Computed values

titanium orthosilicate (TiSiO₄) (P2, #3), +0.75% uniaxial strain along [010]
functional: DFT (r2SCAN)
a: 5.754 Å
b-axis length: 5.297 Å
lattice constant c: 9.158 Å
ρ: 2.498 g cm⁻³
mean NN distance: 1.672 Å
minimum distance from Ti to its nearest neighbors: 1.803 Å

alpha-lead difluoride (Pnma, #62)
functional: DFT-PBEsol
average high-frequency dielectric constant: 3.705
n_avg (long-wavelength limit, mean over directions): 1.925
experiment: refractive index 1.847 (9-coordinated Pb, at 589 nm, mean over crystal directions if anisotropic); PbF2 (fluorite, Fm-3m): electronic permittivity 2.9 (approximate value)

PbZnSc₂ (P4/mmm, #123)
functional: DFT-PBE
average volume per atom: 21.5 Å³/atom

diphosphorus pentaselenide (P₂Se₅) (Fdd2, #43)
functional: optB88-vdW
average volume per atom: 28.9 Å³/atom
experiment: P2Se5 (P21/c): volume 26.97 Å³/atom (295 K, diffraction)

AlGa₂PAs₂ (Cm, #8), +2% biaxial strain in the (001) plane
functional: DFT-PBEsol
longest Ga bond length in the first coordination shell: 2.485 Å
strain component in the direction normal to (001): -1.503 %

AlGaO₃ (R3c, #161), at 10 GPa
functional: MACE-MPA-0 (machine-learned potential)
average volume per atom: 8.9 Å³/atom

PbZrBa₂O₆ (P4/mmm, #123)
functional: hybrid DFT (HSE06)
calculated lowest direct bandgap: 2.167 eV

TiFeH2 (Cmmm), started as Cmmm
functional: DFT-PBE
formation energy from the elements: -0.28 eV/atom

layered perovskite MoSr₂O₄, at 4 GPa
functional: DFT-PBEsol
mean density of states in a window of roughly ±0.2 eV centred on EF: 0.340 states/eV per atom

ordered Hg₀.₂₅Cd₀.₇₅S₀.₇₅Se₀.₂₅ (P3m1, #156), on the lattice of HgZn3S3Se
functional: AM05
calculated E_gap: 0.58 eV

AgNb (P4/nmm, #129), +1% biaxial strain in the (001) plane
functional: revPBE
mean density of states in a window of roughly ±0.2 eV centred on EF: 0.780 states/eV per atom
mean Fermi velocity ⟨vF⟩: 3.990 10⁵ m/s

1H-CaAlSi (P-6m2)
functional: PBE+rVV10L
remark: without LO-TO splitting
highest-frequency Γ mode without LO–TO splitting: 447 cm^-1

Ni₂MnFe₃B₆ (Amm2, #38)
functional: DFT-PBE
formation energy from the elements: -0.36 eV/atom

CuTi (R3̄m, #166)
functional: PET-OMAD-S (machine-learned potential)
formation energy from the elements: 0.07 eV/atom
experiment: CuTi (P4/nmm): formation enthalpy -22.2 kJ/mol (powder, calorimetry)

sodium metaphosphate (NaPO₃) (R3̄c, #167), -3% biaxial strain in the (0001) plane
functional: DFT (r2SCAN)
a: 5.179 Å
lattice constant c: 16.55 Å
ρ: 2.642 g cm⁻³
mean NN distance: 1.645 Å
minimum distance from P to its nearest neighbors: 1.476 Å
longest P bond length in the first coordination shell: 1.476 Å
experiment: unstrained NaPO3 (phase not stated): density 2470 kg/m³

Pb₃SeTe₂ (P3̄m1, #164)
functional: DFT (r2SCAN)
calculated E_gap: 0.85 eV